| Crystal | Symmetry | Method | Atomic volume [Å3/atom] | observed |
|---|---|---|---|---|
| Zr5Ge3 | P6_3/mcm, No. 193 | r2SCAN meta-GGA | 19.9 | - |
| Mn3Sn | Pm-3m, No. 221 | r2SCAN meta-GGA | 17.0 | Mn3Sn (P63/mmc): volume = 15.77 Å³/atom (diffraction) |